DFT results

Crystal, Symmetry, Case, Method, Volume [Å^3/atom], expt.
Nb2RuMo2, I4/mmm, -, LAK, 16.9, -
KN2Ta, "I-42d, No. 122", -, GGA-PBEsol, 18.2, -
OZn, "I4cm, No. 108", ε_biax = -4.5% in the (110) plane, GGA-PBEsol, 12.6, "unstrained OZn (P63mc): volume 11.90 Å³/atom (293 K, diffraction)"
Al3CoTa2, "R-3m, No. 166", "ε_[11-20] = +1%, uniaxial", GGA-PBEsol, 14.5, -